DFT results

r2SCAN meta-GGA run on intermetallic MnPd2Zn (space group P4/mmm) finished: shear modulus = 66 GPa, Young's modulus = 173 GPa
r2SCAN meta-GGA run on CuF3 (space group Pm-3m) finished: largest atomic moment = 1.07 μB, magnetisation = 0.00 T, lead of parallel spins over the best other order = -326 meV per magnetic atom
r²SCAN+U+rVV10 run on manganese niobium bromide (MnNbBr6) (space group Pnnm) (remark: the magnetic order is undecided) finished: net moment = 0.5 μB per atom
DFT (PBE) run on K2Ti3Se6 (space group P-31m) finished: calculated band gap = 0.0 eV
r²SCAN+U run on Mn2CrO6 (space group P1), element: Li finished: mean voltage of filling it with Li = 3.85 V, capacity on filling it with Li = 51 mAh/g
r²SCAN+rVV10 run on thallium copper bromide (Tl5Cu3Br9) (space group Cm) finished: net moment = 0.0 μB per atom
r2SCAN meta-GGA run on rhodium iridium oxide (RhIrO4) (space group I41md) finished: calculated band gap = 0.0 eV
HSE06 hybrid DFT run on Sr2CePtO6 (space group C2/m) finished: calculated band gap = 3.2 eV
r²SCAN+D4 run on Bi2Ge2Te5 (space group C2/m) finished: energy of formation = -0.1 eV per atom [experiment: Bi2Ge2Te5 (P-3m1): formation enthalpy -210 kJ/mol (powder, 298 K, EMF of concentration cells)]
r²SCAN+U run on lithium rhenium oxide (LiReO4) (space group P63mc) finished: density = 2.84 g/cm³, energy above competing phases = 20 meV/atom [experiment: LiReO4 (phase not stated): density 4.61 g/cm³]
r²SCAN+U run on Sr2CrRuO6 (space group R-3) finished: calculated least direct gap = 1.15 eV
r²SCAN+D4 run on SbSeOF7 (space group P1) finished: calculated band gap = 5.4 eV
HSE06 hybrid DFT run on rubidium mercury fluoride (RbHgF4) (space group Cmmm) finished: largest atomic moment = 0.35 μB, magnetisation = 0.00 T, lead of parallel spins over the best other order = -14 meV per magnetic atom
r²SCAN+U run on rubidium potassium nickel fluoride (Rb2KNiF6) (space group I4/mmm) finished: density = 3.83 g/cm³, energy above competing phases = -6 meV/atom
r2SCAN meta-GGA run on Re2B (space group I4/mcm) finished: net moment = 0.0 μB per atom
PBEsol+U+V run on MnFeAsO6 (space group P-421m), element: Fe finished: mean U by linear response = 6.41 eV, mean V to the ligands by linear response = 1.19 eV, d share of the valence-band top by PBEsol+U+V = 5 %